Simulation summary

compound; space group; case; method; result; observed
MgHgSe2; Pna2_1, #33; (100) slab, 7.4-Å-thick slab; r²SCAN; theoretical Eg^dir 1.879 eV; -
BeZn4Se3Te2; Imm2, #44; (100) slab, 6.1-Å-thick slab; GGA-PBEsol; theoretical Eg^dir 1.680 eV; -
K2TlPO4; Imm2, #44; (100) slab, 8.5-Å-thick slab; HISS; theoretical Eg^dir 4.010 eV; -
Cu2ZnSiO4; C2/m; -; HSE12; theoretical Eg^dir 3.571 eV; -
KNaZnO2; C2/c, #15; (001) slab, 8.9-Å-thick slab; HSE12; theoretical Eg^dir 3.395 eV; -
BiIn3Te6; P2_1/m, #11; -; HSE06+D3(BJ); theoretical Eg^dir 0.669 eV; -
B5PAs3Sb; R3m; (11-20) surface, 3.4 Å film; r2SCAN+D3(BJ)-ATM; theoretical Eg^dir 1.692 eV; -
In2Ga3PSb4; R3m, #160; (11-20) slab, 6.5-Å-thick slab; r²SCAN; theoretical Eg^dir 0.666 eV; -
scheelite-type ScVO4; I41/a; (001) surface, 10.6 Å film; HSE; theoretical Eg^dir 4.130 eV; bulk ScVO4 (I41/amd): optical gap = 3.49 eV (77 K, lowest band of the luminescence excitation spectrum)
CdZn2O3; I4/mmm; (110) surface, 9.0 Å film; GGA-PBEsol; theoretical Eg^dir 0.944 eV; -
LiAuC2; P-6m2, #187; (11-20) slab, 13.1-Å-thick slab; HISS+SOC; theoretical Eg^dir 2.202 eV; -
Ba2InO3Br; P4/nmm, #129; (100) slab, 10.6-Å-thick slab; GGA-PBEsol; theoretical Eg^dir 1.725 eV; -
ZrSHCl; R3m, #160; two-dimensional (2D) nanosheet, 1 ML; HSE06+D3; "theoretical Eg^dir 3.136 eV; directional harmonic mean hole mass ⟨1/mh*⟩⁻¹ 0.567 m_0"; -
Cs2RbScF6; -; (110)-cut slab, with a thickness of about 13 Å, orientation given in the ordered crystal's own axes; HISS+SOC; theoretical Eg^dir 8.316 eV; -
Cu2HgGeS3Se; Cm, #8; (010) slab, 7.8-Å-thick slab; HSE; theoretical Eg^dir 2.063 eV; -
Ba2Cu2O3; -; (100)-cut slab, film thickness ~13 Å, plane indexed on the ordered lattice, Sr replacing the outermost Ba atoms; HSE; theoretical Eg^dir 3.277 eV; -